Simulation summary

When FeRh4AuGa2 in P4/mmm (ε_biax = -3% in the (001) plane) is calculated with DFT-LDA, the electronic density of states near the Fermi level (within about 0.2 eV) is 0.768 states/eV per atom, the spin polarization P close to the Fermi level is 15.70 %, the maximum atom-resolved spin moment is 2.814 μB, the magnetocrystalline anisotropy energy (positive for an easy axis) is 0.138 meV atom⁻¹, the volumetric magnetocrystalline anisotropy K_mc (positive for easy axis, negative for easy plane) is 1.672 MJ/m³ and the orbital moment of the most magnetic element is 0.078 μB.
Measurements on PbO (P4/nmm) find a volume of 19.68 Å³/atom (77 K, diffraction). We ran r2SCAN+rVV10 on lead(II) oxide in F-43m and found that its V/N is 21.7 Å³/atom.
We ran DFT-LDA on AsP3 in R3m (ε_biax = -2.25% in the (0001) plane, all other strains zero) and found that its computed E_gap is 0.00 eV.
When TiBi2RuO6 in R3 is calculated with DFT (PBEsol), the frequency of the lowest Γ-point optical mode (negative values denote imaginary frequencies) is 18.60 cm⁻¹.
When Na2YBiO4 in P2/m is calculated with DFT-LDA, the average electron effective mass is 0.44 m₀.
When HfTiSi in P4/nmm is calculated with MACE-MPA-0 (machine-learned potential), the bulk modulus is 135 GPa.
When PdPtNiTe6 in P312 is calculated with RPA@r2SCAN (remark: doubtful: it includes the strain energy of another functional's geometry), the enthalpy of formation is -0.31 eV per atom.
When In3GaAl2P6 in C222 is calculated with MS0 (remark: doubtful: it includes the strain energy of another functional's geometry), the enthalpy of formation is -0.45 eV per atom.
When Sc3ZnC in Cmcm is calculated with vdW-DF2 (remark: doubtful: it includes the strain energy of another functional's geometry), the enthalpy of formation is -0.47 eV per atom.
We ran rVV10 on 1T-vanadium diselenide (under 0.5 GPa pressure) and found that its V/N is 20.5 Å³/atom.
When Co2FeNi6 in C2/m is calculated with MACE-MPA-0 (machine-learned potential), the V/N is 11.1 Å³/atom.
When W2Ru5Al in Amm2 (at the lattice parameters of W2Ru5Co) is calculated with HSE12, the computed E_gap is 0.00 eV.